First-principles data

Compound & Symmetry & Case & measured & Theory & Remark & Calculated bandgap energy [eV] \\
\hline
PbTi2O5 & Pmmn & - & - & HSE06 & - & 3.76 \\
In$_{24}$VAs$_7$O$_{56}$ & C2 & - & - & G0W0 with spin-orbit coupling & - & 2.98 \\
NbBO4 & I41/amd & - & - & HSE06 & - & 4.24 \\
Ru$_2$SeS$_3$ & P2$_1$ & - & - & DD-r2SCANH with spin-orbit coupling & - & 1.11 \\
KBaAsO$_4$ & Pnma & - & - & DD-r2SCANH with spin-orbit coupling & - & 8.07 \\
Li$_2$AgSn$_2$ & I4$_1$/amd & - & - & r2SCAN+rVV10 & - & 0.00 \\
SrSn(PO$_4$)$_2$ & C2/c & - & SrSn(PO4)2 (phase not stated): optical gap 3.76 eV (UV absorption edge, UV-Vis absorption) & HSE06 & - & 5.87 \\
orthorhombic germanium(IV) sulfide & Fdd2 & - & GeS2 (phase not stated): band gap 3.4 eV & HSE06 & - & 3.53 \\
BiZn$_{16}$Al$_{15}$O$_{16}$N$_{16}$ & Cm & - & - & DD-RSH-CAM with spin-orbit coupling & - & 3.71 \\
MgCd$_2$Se$_2$S & Cmc2$_1$ & - & - & HSE06 & - & 2.46 \\
K$_2$ZnTe$_2$ & Ibam & - & band gap 3.0 eV (powder, optical) & HSE06 & - & 2.91 \\
La$_2$ZnO$_4$ & P4$_2$/ncm & - & - & HSE06 & - & 3.10 \\
B3 beryllium telluride & - & - & band gap 2.8 eV & HSE06 & - & 2.69 \\
Li$_2$ReBr$_6$ & C2/m & - & - & HSE06 & - & 2.72 \\
MnGaGe & Immm & - & - & HSE06 & - & 0.00 \\
BaMg$_6$O(PO$_4$)$_4$ & R-3m & - & - & r²SCAN & - & 4.41 \\
Al$_4$TiO$_8$ & C2/m & - & - & DD-r2SCANH & - & 5.61 \\
Cs2Ag2ZrTe4 & C222 & - & - & HSE06 & - & 1.98 \\
CaZnSi$_2$O$_6$ clinopyroxene & - & - & - & G0W0 with spin-orbit coupling & - & 7.35 \\
GdNi2Ga & Pmma & - & - & r2SCAN+rVV10 & - & 0.00 \\
Li$_4$NpO$_5$ & I4/m & - & - & HSE06 & - & 4.19 \\
Mg5CdO6 & C2/m & - & - & HSE06 & - & 4.59 \\
MnZr$_{27}$Te$_{26}$ & P-6m2 & no spin & - & r²SCAN & - & 0.00 \\
hexagonal FeInO3 & P63/mmc & - & - & r2SCAN+rVV10 & - & 1.31 \\
Mg$_{12}$CTe$_8$Se$_4$ & P1 & no spin & - & r2SCAN+rVV10 & - & 1.35 \\
SrCdSbH & P3m1 & - & - & HSE06 & - & 1.75 \\
FeVSbO6 & P42nm & - & - & HSE06 & - & 3.11 \\
Nd$_3$Ni$_6$Ga$_2$ & Im-3m & - & - & r²SCAN & 4f levels left out & 0.00 \\
SrGeSe$_2$ & P2$_1$/c & - & - & HSE06 & - & 1.99 \\
Sr9Sn3O2 & P-3m1 & - & - & r²SCAN & - & 0.16 \\
Ag$_3$BiTe$_3$ & R-3 & - & - & HSE06 & - & 1.28 \\
Rb2TiO3 & Cmce & - & - & HSE06 & - & 5.54 \\